r²SCAN gives zinc-blende AlSb a cell volume per atom of 29.6 A^3/atom. When AlSb (F-43m) is measured, the volume is 28.86 Å³/atom (diffraction). GGA-PBE predicts that Nb4Al2CN (P-3m1) has a cell volume per atom of 14.5 A^3/atom. r²SCAN+rVV10 predicts that NaAlSi (P4/nmm, #129) (at a pressure of 4 GPa) has a cell volume per atom of 18.9 A^3/atom. Experimentally, NaAlSi (P4/nmm) at ambient pressure has a volume of 21.03 Å³/atom (diffraction). GGA-PBEsol predicts that AlB$_2$P$_2$As (I$\bar{4}$m2, #119) (uniaxial strain ε = +0.5% along [001]) has a cell volume per atom of 15.0 A^3/atom. PET-OMat-S (machine-learned potential) gives wurtzite GaN (P6$_3$mc, #186) (uniaxial strain ε = -2% along [0001]) a cell volume per atom of 11.6 A^3/atom. Measurements on unstrained GaN (P63mc) find a volume of 11.52 Å³/atom (diffraction). GGA-PBEsol gives Al (Fm-3m) a cell volume per atom of 16.2 A^3/atom. In experiments on it, the volume is 16.41 Å³/atom (diffraction). PET-OMAD-S (machine-learned potential) gives SiSn (P6$_3$mc, #186) a cell volume per atom of 26.9 A^3/atom. r²SCAN+SOC gives cubic GaSb (at a pressure of 2 GPa) a cell volume per atom of 27.9 A^3/atom.